First-principles data

Calculations on InTe (space group C2/m) with r²SCAN+rVV10 yield a calculated band gap E_g of 1.06 eV. Experiment gives InTe (tetragonal TlSe-type, I4/mcm) a band gap of 0.4 eV (77 K, scanning tunnelling spectroscopy).
Calculations on K2HfAs6O12 (space group P21/c) with HSE06 hybrid DFT yield a calculated band gap E_g of 4.52 eV.
With DD-r²SCANH with spin-orbit coupling, we obtain for CsSbO2 (space group Pma2) a calculated band gap E_g of 4.05 eV.
Calculations on KCdZn3P3 (space group R3m) with HSE06 hybrid DFT yield a calculated band gap E_g of 0.59 eV.
With DD-r²SCANH with spin-orbit coupling, we obtain for Cs3KAu4 (space group Im-3m) a calculated band gap E_g of 0.86 eV.
Calculations on ZnAl3ZrN5 (space group R3m) with r²SCAN+rVV10 yield a calculated band gap E_g of 1.74 eV.
Calculations on GeICl (space group P21/m) with r2SCAN meta-GGA yield a calculated band gap E_g of 0.80 eV.
Calculations on FeO (space group C2/c) with PBE0 yield a calculated band gap E_g of 2.87 eV.
With HSE06 hybrid DFT, we obtain for half-Heusler HfPtGe a calculated band gap E_g of 1.50 eV.
Calculations on Ag2PbSeI2 (space group R3m) with HSE06 hybrid DFT yield a calculated band gap E_g of 1.21 eV.
Calculations on WOsAl (space group P4/nmm) with r2SCAN meta-GGA yield a calculated band gap E_g of 0.00 eV.
With r2SCAN meta-GGA, we obtain for Cs3Ga8Pb (space group I-4m2) a calculated band gap E_g of 0.00 eV.
With HSE06 hybrid DFT, we obtain for Cs4AgCl3 (space group P4/mmm) a calculated band gap E_g of 1.93 eV.
Calculations on LiInO2 (space group I41/amd) with HSE06 hybrid DFT yield a calculated band gap E_g of 3.45 eV. When LiInO2 (I41/amd) is measured, the optical gap is 4.0 eV (from a Tauc plot, at an unstated temperature, by diffuse reflectance, on a powder).
Calculations on Rb2Zn2AsP (space group P-6m2) with HSE06 hybrid DFT yield a calculated band gap E_g of 1.12 eV.
Calculations on LaYBiO2 (space group C2/m) with r²SCAN+rVV10 yield a calculated band gap E_g of 0.00 eV.
Calculations on Y(NH2)3 (space group R-3) with r²SCAN+D3 yield a calculated band gap E_g of 3.19 eV.
With r2SCAN meta-GGA, we obtain for Na2CuNbS4 (space group P-42m) a calculated band gap E_g of 2.19 eV.
With r2SCAN meta-GGA, we obtain for Li6BaAu (space group R-3m) a calculated band gap E_g of 0.00 eV.
With GW (G0W0 from r²SCAN), we obtain for NaPd2S3 (space group P63mc) (start: r²SCAN) a calculated band gap E_g of 1.71 eV.
Calculations on LiGaTeCl2 (space group Pmn21) with HSE06 hybrid DFT yield a calculated band gap E_g of 3.19 eV.
Calculations on Na3Sc(BO3)2 (space group Pnnm) with r2SCAN meta-GGA yield a calculated band gap E_g of 3.59 eV.
Calculations on BaSrTi2O6 (space group Pmm2) with r²SCAN+rVV10 yield a calculated band gap E_g of 2.44 eV. When BaSrTi2O6 (alloy, Pm-3m) is measured, the band gap is 3.46 eV (film, optical absorption edge).
Calculations on ZnBe3Te4 (space group I-42m) with r2SCAN meta-GGA yield a calculated band gap E_g of 2.38 eV.